Crystal  Space group  System  Theory  Remark  Result  observed
HfTiSe2Te2  P3m1  -  vdW-DF-cx  -  D(E) averaged from about 0.4 eV below to about 0.4 eV above EF 0.414 states/eV per atom  -
CoCu4Al2  I4mm  neutral Cu on the Al site (site 1 of 2), 35-atom supercell  r²SCAN  -  D(E) averaged from about 0.4 eV below to about 0.4 eV above EF 0.399 states/eV per atom; spin polarization near EF -28.03 %; total magnetic moment per cell 9.618 Bohr magnetons; maximum site-projected spin moment 1.992 Bohr magnetons  -
ScAlCl6  R3  -  r²SCAN+D3(BJ)  doubtful  harmonic average of the effective mass of holes over crystal directions 2.145 m₀  -
YPt2Al  R-3m  (11-20) surface, 6.5 Å film  HSE06  doubtful: it includes the strain energy of another functional's geometry  surface energy 1.48 J m⁻²  -
Co2Ni3  I4/mmm  -  SevenNet-l3i5 (machine-learned potential)  without LO-TO splitting  top zone-centre optical mode 325 cm-1  -
Pt5PdCu6  P2/m  (001) surface plane, thickness t = 19.5 Å  LDA  doubtful: it includes the strain energy of another functional's geometry  surface energy 2.14 J m⁻²  -
PuPt  Cmcm  (001) surface plane, thickness t = 17.0 Å  LDA  -  magnetic moment per atom 2.67 μB per atom  -
Ti3NbN4  Pm-3m  Fe substituting for Ti, 1 in 12  r²SCAN  -  substitution energy 3.54 eV  -
Ti2Mo6Al  C2/m  -  EAM (force field)  -  compression modulus 166 GPa  -
Zr2InAl  I-4m2  Ti dopant on a Zr site (site 1 of 2), 1 in every 18 substituted  PBEsol  -  substitution energy 0.28 eV  -
TaV2Si6  C222  (001) surface plane, thickness t = 12.8 Å  r²SCAN  -  average nearest-neighbor distance 2.481 angstrom; slab thickness between the outermost nuclei 10.89 angstrom; shortest interatomic distance 2.420 angstrom  -
BaSrBiCl  Cm  -  r²SCAN  -  density 5.068 g/cm^3; average nearest-neighbor distance 3.349 angstrom; Bi–neighbour distance averaged over the 6 closest atoms 3.369 angstrom  -
Y3Au2Ag  P4/mmm  neutral Au vacancy, 24-atom cell, from the pure elements  r²SCAN  -  defect formation enthalpy ΔHf 2.29 eV  -
MnCo  Pmma  (100) surface plane, thickness t = 5.8 Å  PBEsol  doubtful  E_vac − EF 5.27 eV  -
Zr4Ir4Cu4AlGa3  P-43m  -  PBEsol  -  formation energy -0.55 eV per atom  -
ScIn2S4  Imma  neutral Sc on the In site (4-fold site), 28-atom host supercell, chemical potentials taken from the elemental phases  r²SCAN  -  defect formation enthalpy ΔHf -2.88 eV  -
Cu2ZnSnS4 (copper zinc tin sulfide)  Pmn2_1  vanadium dopant on a Sn site, 1 in every 4 substituted  r²SCAN  -  total magnetic moment per cell 1 Bohr magnetons; maximum site-projected spin moment 1.285 Bohr magnetons  -
Y6P2As3Sb  C2/m  -  HSE06  -  theoretical bandgap 0.00 eV  -
Nb5Mo3  P4/mmm  (110) surface plane, thickness t = 11.3 Å  r²SCAN+D3(BJ)-ATM  -  D(E) averaged from about 0.2 eV below to about 0.2 eV above EF 0.907 states/eV per atom  -
VGa2Al8  P-1  -  rev-vdW-DF2  -  D(E) averaged from about 0.4 eV below to about 0.4 eV above EF 0.426 states/eV per atom  -
YRhAu2  I4/mmm  (100) surface, 8.0 Å film  LDA  -  E_vac − EF 4.24 eV  -
LaSeF (lanthanum fluoroselenide)  P6_3/mmc  (11-20) surface plane, thickness t = 4.2 Å  HSE06  -  theoretical minimum vertical band gap 2.748 eV  bulk LaSeF (P63/mmc): band gap 2.81 eV (powder, diffuse reflectance)
Li2RaSnSe4  I-42m  (100) surface plane, thickness t = 10.7 Å  HSE06  -  theoretical bandgap 2.90 eV  -
MgZrZn2  P4/mmm  (110) surface plane, thickness t = 6.5 Å  HSE06  -  theoretical bandgap 0.00 eV  -
BaB2VO6  R-3  Be dopant on a B site, 1 in every 8 substituted  HSE06  doubtful  theoretical largest spacing between adjacent energy levels near the Fermi level 1.319 eV  -
In4Ga3As2Sb5  P1  neutral As vacancy (next to 4 Ga and 2 In), 28-atom cell  GAM  -  D(E) averaged from about 0.4 eV below to about 0.4 eV above EF 0.454 states/eV per atom  -
CuInS2  R3m  P substituting for S (next to 1 Cu and 3 In), 1 in 14  PBEsol  -  substitution energy 0.40 eV  -
CoAlF6  R-3  (10-10) surface plane, thickness t = 4.3 Å  PBEsol  doubtful: the cells may differ in a second way, such as a distortion that only some of them made, so their differences needn't come from the stated change  CBM depth below vacuum 8.01 eV  -
SrTa4O11  P6_322  Cu dopant on a Ta site (site 1 of 2), 1 in every 8 substituted  HSE06  -  theoretical largest spacing between adjacent energy levels near the Fermi level 3.505 eV; theoretical gap between the highest occupied and lowest unoccupied levels 1.419 eV  -
4Hb-TaS2  P63/mmc  N substituting for S (site 1 of 2), 1 in 24  rVV10  -  D(E) averaged from about 0.4 eV below to about 0.4 eV above EF 0.550 states/eV per atom  -
Ta2Mn  I4/mmm  -  MACE-MPA-0 (machine-learned potential)  -  isotropic shear modulus μ (Hill approximation) 97.16 GPa; VRH Young's modulus 259.7 GPa; elastic modulus C11 414.9 GPa; elastic modulus C12 228.7 GPa; elastic modulus C13 178.0 GPa; elastic modulus C33 389.8 GPa  -
Y4SbBi3  P2/c  neutral vacant Y site (next to 4 Bi and 2 Sb), 32-atom host supercell, chemical potentials taken from the elemental phases  HSE06  doubtful: it includes the strain energy of another functional's geometry  defect formation enthalpy ΔHf 4.91 eV  -